Computed values

Q: What does MACE-MPA-0 (machine-learned potential) give for SSeTa₂Te₆W₂ (Pm, No. 6)?
A: The transverse speed of sound in a polycrystal is 1.324 km/s and the elastic Debye temperature is 146.3 K.

Task: estimate the MACE-MPA-0 (machine-learned potential) result for Ni_Co in fluorite-type CoSi₂ (1 out of 8).
Answer: substitution energy 0.15 eV

Task: estimate the PBEsol result for Pt5NiSi3 (Amm2).
Answer: lowest optical phonon at the zone centre (negative if imaginary) 49.88 cm⁻¹

Task: estimate the PBE result for the (010) surface of NbVP2 (Imm2) (8.2 Å film).
Answer: density of states within about 0.2 eV of the Fermi level 0.817 states/eV per atom

Task: estimate the PBEsol result for Co₃GeSi₂Ti₃ (P6̄, No. 174).
Answer: density of states within about 0.4 eV of the Fermi level 0.747 states/eV per atom and largest spin moment on one atom 0.001 μB

Q: What does PBE give for Bi2Sb2PO4Cl (Cm)?
A: The formation energy is -0.93 eV/atom.

Task: estimate the LDA result for a (110)-oriented surface of B19 CdMg (8.2 Å thick layer) (remark: doubtful: it includes the strain energy of another functional's geometry).
Answer: surface energy 0.67 J/m2

Q: What does LDA give for V_C (q = 0) (site 5 of 6) in C₆Ge₂Si₇Sn (Pm, No. 6) (32 atoms per supercell, pure elements as reference) (remark: doubtful: it includes the strain energy of another functional's geometry)?
A: The formation energy is 1.94 eV.

Q: What does HSE06 give for V_Ge (q = 0) in GeO₈Si₃ (P2/m, No. 10) (supercell size: 48 atoms)?
A: The net spin moment of the cell is 4 μB and the largest spin moment on one atom is 0.463 μB.

Task: estimate the vdW-DF-cx result for a two-dimensional (2D) nanosheet of α-MoTe₂ (3-layer-thick film).
Answer: electron affinity 3.89 eV
As measured, MoTe2 (P63/mmc) has an electron affinity of 4.14 eV (film, 5.6 nm, UPS valence edge combined with the Tauc gap).

Task: estimate the LDA result for S₄Se₄Sn₃Ti (P3m1, No. 156).
Answer: calculated gap between filled and empty levels 0.060 eV

Task: estimate the PBEsol result for FeLiO₂ (R3̄m, No. 166).
Answer: density of states within about 0.2 eV of the Fermi level 0.771 states/eV per atom, mean Fermi velocity 0.518 10⁵ m/s, spin polarisation near the Fermi level -100 % and largest spin moment on one atom 0.871 μB
When FeLiO2 (tetragonal, I41/amd) is measured, the ordered moment is 4.5 μB (for Fe, 77 K).

Q: What does MACE-MPA-0 (machine-learned potential) give for AgKLi₂Nb₂O₁₂Ta₂ (R3, No. 146)?
A: The bulk modulus is 72 GPa.

Q: What does PBE+D3(BJ) give for La substituting for Hf in HfSnS4 (P2/m) (under +1.5% of biaxial strain in the (100) plane ({0001} on the underlying hexagonal axes), 1 in 4)?
A: The lattice constant a is 5.691 Å, the lattice constant b is 3.679 Å, the lattice constant c is 6.455 Å, the mean distance from the doped site to its 6 nearest neighbours is 2.822 Å and the change in volume per atom is -0.719 %.

Task: estimate the HSE03 result for V_N (q = 0) (site 4 of 8) in N₈Si₅Sn (Pm, No. 6) (supercell size: 28 atoms) (remark: doubtful).
Answer: calculated widest gap near the Fermi level 1.415 eV, net spin moment of the cell 0.000 μB and largest spin moment on one atom 0.000 μB

Q: What does PBE give for CFe₈N (Fm3̄m, No. 225)?
A: The lattice constant a is 7.559 Å.

Q: What does PBEsol give for In2ScGaAl4O12 (P1) (remark: doubtful)?
A: The hole mass (harmonic mean over directions) is 4.269 m_e.

Task: estimate the PBEsol result for a neutral Te vacancy in rock-salt PbTe (Fm-3m) (32-atom cell, Te-rich).
Answer: formation energy 2.04 eV

Task: estimate the LDA result for the (11-20) surface of CuPt-ordered GaAlAs2 (R3m) (4.0 Å film).
Answer: ionization energy 5.63 eV

Task: estimate the PBE result for a (112̄0)-oriented surface of PtSeTe (P3m1, No. 156) (3.9 Å thick layer).
Answer: mean distance to the nearest neighbour 2.522 Å, distance between the film's outermost nuclei 2.455 Å and shortest distance between two atoms 2.512 Å

Task: estimate the MACE-MPA-0 (machine-learned potential) result for NiPtSi₂Ti₂ (P2₁/m, No. 11).
Answer: shear modulus (Hill average) 90.73 GPa and Young's modulus (Hill average) 232.9 GPa

Task: estimate the PBE result for a (110)-oriented surface of D03 Fe₃Si (5.9 Å thick layer).
Answer: work function 4.80 eV

Q: What does r²SCAN give for V_Ge (q = 0) in GePt₂Si (Pmc2₁, No. 26) (32 atoms per supercell, pure elements as reference) (remark: doubtful: it includes the strain energy of another functional's geometry)?
A: The formation energy is 0.22 eV.

Task: estimate the PW91 result for N_O in ClIO (R3̄, No. 148) (1 out of 12) (remark: doubtful: it includes the strain energy of another functional's geometry).
Answer: substitution energy 3.44 eV

Q: What does WC give for a two-dimensional (2D) nanosheet of Br₃ClIn₄ (remark: doubtful: it includes the strain energy of another functional's geometry)?
A: The energy of mixing from InCl and InBr as such sheets is 5.156 meV/atom.

Q: What does r²SCAN give for Ag₅CdIn₂ (I4/mmm, No. 139) (remark: doubtful: the cell and its end members may not have kept one structure)?
A: The energy of mixing from Ag3In and Cd3In in the Pm-3m structure is -6.221 meV/atom.

Q: What does r²SCAN give for a (100)-oriented surface of CdHgS₂ (Pca2₁, No. 29) (7.2 Å thick layer)?
A: The mean distance to the nearest neighbour is 2.460 Å, the distance between the film's outermost nuclei is 5.463 Å and the shortest distance between two atoms is 2.411 Å.

Task: estimate the PBE result for a (010)-oriented surface of MoW (Cmmm, No. 65) (4.5 Å thick layer).
Answer: surface energy 2.92 J/m2

Q: What does LDA give for Na12Zn2SeS7 (P3m1) (remark: doubtful: it includes the strain energy of another functional's geometry)?
A: The energy of mixing from Na6ZnSe4 and Na6ZnS4 in the P63mc structure is 1.810 meV/atom.

Task: estimate the SCAN result for Al_Si (site 4 of 4) in IrPdPt₂Si₄ (Pm, No. 6) (25% Al doping).
Answer: density of states within about 0.4 eV of the Fermi level 0.221 states/eV per atom

Q: What does PBEsol give for V_As (q = 0) in AsSbSnZn (R3m, No. 160) (28 atoms per supercell, pure elements as reference)?
A: The formation energy is 1.26 eV.

Task: estimate the HSE06 result for a (100)-oriented surface of Mg₂N₄SiSn (I4̄, No. 82) (9.4 Å thick layer).
Answer: calculated smallest direct gap 0.510 eV